Within PET-OMat-S+D3(BJ) (machine-learned potential), Te substituting for I in BiSeI [Pnma] (1 in 8) is found to have a substitution energy of 1.51 eV.
The (100) surface of TaMo10 [C2/m] (11.2 Å film) was studied in DFT-HSE06, where its theoretical band gap equals 0.00 eV.
Within r2SCAN+SOC, Y₅AgZn₂ [Fmmm] is found to have a density of states within about 0.4 eV of the Fermi level of 1.039 states/eV per atom.
the Pd₂AuBi₄(101̄1) surface [R3̄m] (11.8 Å film) was studied in HISS, where its work function equals 4.30 eV.
A Ga_Zn center (site 2 of 2) in ordered Hg₀.₅Zn₀.₅Te [P2] (1 in 6) was studied in DFT-r2SCAN (remark: doubtful), where its substitution energy equals 0.98 eV.
WReS₃Se [Cm] was studied in MS-PBEl, where its density of states within about 0.2 eV of the Fermi level equals 0.458 states/eV per atom.
Within DFT-HSE06, the GaTaO₄(010) surface [Pna2₁] (4.6 Å film) is found to have an electron affinity of 4.11 eV.
Within SevenNet-0 (machine-learned potential), the Zr₂Nb₂CN₃(112̄0) surface [R3m] (4.8 Å film) is found to have a surface energy of 2.06 J/m2.
When USb (Fm-3m) is measured, the volume is 29.85 Å³/atom (diffraction). USb [Fm3̄m] was studied in DFT-PBEsol, where its volume equals 28.3 Å³/atom.
Within MS0, a Pb_Ga center (site 2 of 5) in In₃Ga₅As₇Sb [P1] (1 in 10) (remark: doubtful: it includes the strain energy of another functional's geometry) is found to have a substitution energy of 1.31 eV.
Within DFT-PBEsol, the IrAl₂(001) surface [Cmcm] (17.8 Å film) is found to have a density of states within about 0.2 eV of the Fermi level of 0.299 states/eV per atom.
Within HLE17, Rb3RhF6 [P-3m1] (remark: doubtful) is found to have an electron effective mass of 7.47 m_e.
Within DFT-PBEsol, Ag₄SiGeTe₆ [Cm] is found to have a formation energy of -0.02 eV/atom.
Hf₂Ta₃Nb₃C₈ [C2/m] was studied in DFT-PBEsol, where its density of states within about 0.4 eV of the Fermi level equals 0.320 states/eV per atom, its shear modulus (Hill average) equals 217.9 GPa, its Young's modulus (Hill average) equals 530.2 GPa and its Poisson's ratio (Hill average) equals 0.217.
the BaIrNiCu(112̄0) surface [R3m] (4.2 Å film) was studied in DFT-HSE06, where its magnetic moment equals 0.25 μB/atom.
Within PBEsol+D3, CsRbLi2Cd2Te4 [C222] is found to have a formation energy of -0.93 eV/atom.
In₃Se₂S₂ [R3m] was studied in DFT-r2SCAN, where its density of states within about 0.4 eV of the Fermi level equals 0.328 states/eV per atom.
Within GAM, a neutral Hᵢ center in Au₄Al₃ [I4/mmm] (35-atom cell, from the pure elements) (remark: doubtful: it includes the strain energy of another functional's geometry) is found to have a formation energy of 1.99 eV.
Mg₂Zn₃S₃O₂ [P1] was studied in DFT-HSE06, where its volume equals 16.6 Å³/atom.
Within DFT-r2SCAN, the (010) surface of Ti2WCo3Ge3 [Amm2] (10.5 Å film) is found to have a theoretical band gap of 0.00 eV.
Within HISS, Sr₃Ni₄Sb₄ [I4̄2m] is found to have a density of states within about 0.4 eV of the Fermi level of 0.357 states/eV per atom.
the La₂ZnVO₆(112̄0) surface [R3̄] (11.1 Å film) was studied in r2SCAN+D3(BJ), where its magnetic moment equals 0.10 μB/atom.
titanite-type CaGe₂O₅ [C2/c] was studied in r2SCANh, where its theoretical widest gap near the Fermi level equals 4.496 eV and its theoretical gap between filled and empty levels equals 4.496 eV.
Within HSE06+D3(BJ), Cl substituting for S (site 2 of 7) in TiSn3S7Te [P3m1] (1 in 21) is found to have a density of states within about 0.4 eV of the Fermi level of 0.286 states/eV per atom.
ScTa₆Nb₂ [Immm] was studied in DFT-HSE06, where its theoretical band gap equals 0.00 eV.
Li₃AgCu₂P₂S₈ [C2] was studied in sX-LDA (remark: doubtful: it includes the strain energy of another functional's geometry), where its energy of mixing from Ag2CuPS4 and Li2CuPS4 in the Aem2 structure equals 5.776 meV/atom.
A neutral Mn-on-Rh antisite in Hf2MnRh [P4/mmm] (32-atom cell) was studied in r2SCAN+rVV10, where its density of states within about 0.4 eV of the Fermi level equals 0.558 states/eV per atom.
Within MACE-MPA-0 (machine-learned potential), Cr substituting for Al (next to 8 Al and 4 Ti) in TiAl2 [I41/amd] (1 in 16) is found to have a substitution energy of 0.90 eV.
Within PBEsol+D3(BJ), the (010) surface of MgBe2S3 [Cc] (16.4 Å film) is found to have a theoretical band gap of 3.08 eV.
Within DFT-PBEsol, a neutral V_Ti center in Ti₂WIn [P4/mmm] (32-atom cell, from the pure elements) is found to have a formation energy of 3.20 eV.
Within DFT-r2SCAN, Ni₅Pt₃Si₄ [I4̄2m] is found to have a density of states within about 0.4 eV of the Fermi level of 0.420 states/eV per atom, a shear modulus (Hill average) of 50.50 GPa, a Young's modulus (Hill average) of 139.7 GPa, an energy of mixing from Pt2Si and Ni2Si in the I4/mmm structure of -27.55 meV/atom, a Poisson's ratio (Hill average) of 0.383 and a longitudinal speed of sound in a polycrystal of 5.109 km/s.
Within r2SCAN+D3(BJ), a freestanding sheet of ordered HfS₁.₅Se₀.₅ [P3̄m1] (1 layer) is found to have an electron affinity of 5.14 eV.